First-principles data

formula, space group, case, functional, average volume per atom [Å³ per atom], lab value
CuVO3, C2/m, no spin, DFT-r2SCAN, 10.9, -
CoSiN2, Pna21, -, DFT-r2SCAN, 10.2, -
Tl2CaTa2O7, C2/m, -, r²SCAN+rVV10, 14.6, -
CrSi2-type WAl2, P6222, -, DFT-r2SCAN, 15.2, -
Rb3HgClF4, P4/mmm, -, DFT-r2SCAN, 24.0, -
Rh3PdSi4, R3, spin-unpolarized, DFT-r2SCAN, 13.1, -
CsCrF4, P-1, -, r²SCAN+U, 17.8, "CsCrF4 (P-62m): volume = 17.28 Å³/atom (293 K, diffraction)"
KNbCl6, R3, -, r²SCAN+rVV10, 28.8, -
Sc2ZrAs2Se2, C2/m, -, r²SCAN+rVV10, 23.0, -
TaOF3, I-43m, -, r²SCAN+D4, 13.7, -
MoOsAl2, P4mm, -, DFT-PBE, 14.6, -
ScNbFeB2, Cmmm, -, DFT-r2SCAN, 11.7, -